First-principles data

[DFT-r2SCAN] LaRh₂Si (space group Cmcm): formation energy from the elements = -1.07 eV per atom
[DFT-HSE06] CdO₅Zn₄ (space group Pna2₁): formation energy from the elements = -1.43 eV per atom
[DFT-r2SCAN] HgVW₃ (space group P4/nmm): formation energy from the elements = 0.08 eV per atom
[DFT-PBEsol] Y4Sb3O (space group P4/nmm): formation energy from the elements = -1.68 eV per atom
[r2SCAN+rVV10] Ga₂S₃ (space group P6₃cm): formation energy from the elements = -0.78 eV per atom; vs measured: Ga2S3 (Cc): formation enthalpy -516 kJ/mol, or -1.07 eV/atom (298 K, thermochemical tables)
[HSEsol] Ca₂O₈Si₃ (space group P2₁/c): formation energy from the elements = -3.10 eV per atom
[DFT-r2SCAN] LiCu5Mg3Zn4Al4Se16 (space group P1): formation energy from the elements = -0.88 eV per atom
[DFT-r2SCAN] CaO₁₆Pb₃W₄ (space group P-4): formation energy from the elements = -2.28 eV per atom